Y2Zn2Tl (P4/mbm) | PET-OMAD-S (machine-learned potential) (remark: without LO-TO splitting) | highest-frequency Γ mode without LO–TO splitting 210 cm⁻¹
AuS (C2/m) | LDA (remark: doubtful: it relaxed to a cell whose proportions differ from the given one's by over 8%) | ΔH_f -0.1 eV atom⁻¹
Sn4Si7C (P3m1) | PET-MAD-S 1.6 (machine-learned potential) (remark: without LO-TO splitting) | highest-frequency Γ mode without LO–TO splitting 591 cm⁻¹
ScGe2SbTe5 (P3m1), at 1 GPa | LDA | V/N 28 Å3/atom
ZrK3NaSe2S2 (Cmm2) | r²SCAN+SOC (remark: doubtful) | hole effective mass (harmonic mean over directions) 5.163 m0
Cr2Sr3O8 (R-3m), +1.5% strain along [0001], no Poisson relaxation | PBEsol | net magnetization 0.2 μB/atom [measured: unstrained Cr2Sr3O8 (monoclinic, orbitally ordered, C2/c): saturation moment per atom 0.1515 μB (single crystal, in a saturating field, 1.5 K, pulsed high-field magnetisation)]
La4SiO8 (C2/m) | PBEsol | V/N 16 Å3/atom
LiNbRuSi (F-43m) | SG4 | static dielectric constant ε_0 41
AgPt2Mg4 (R-3m) | HSE06 | calculated band-gap energy 0.0 eV
Sn2CoMn (P6/mmm), spin-parallel state | LDA | highest spin magnetic moment among all atomic sites 1.960 μ_B
PbAgSeF (P4/nmm), biaxially strained by -2% in the (001) plane | HSE06 | strain perpendicular to the (001) plane 2.532 %
NiFe7 (Pmmm), biaxially strained by -1.5% in the (001) plane | HSE06 | V/N 12 Å3/atom
HgLiFrSe2 (I-4m2) | PET-MAD-S 1.6 (machine-learned potential) | V/N 30 Å3/atom
TiW2Re4 (I4mm) | SCAN+rVV10 | ΔH_f -0.1 eV atom⁻¹
Chevrel-phase Mo6NpSe8, biaxially strained by +1% in the (0001) plane | PBEsol | electronic density of states near the Fermi level (within about 0.4 eV) 0.658 states/eV per atom | spin polarisation near the Fermi level 58.53 % | highest spin magnetic moment among all atomic sites 3.717 μ_B | elastic strain energy 1.550 meV per atom | average in-plane stress (σ_xx + σ_yy)/2 (tensile > 0) 1.296 GPa
CaBi2HfO6 (R3) | mBJ (remark: doubtful) | hole effective mass (harmonic mean over directions) 3.362 m0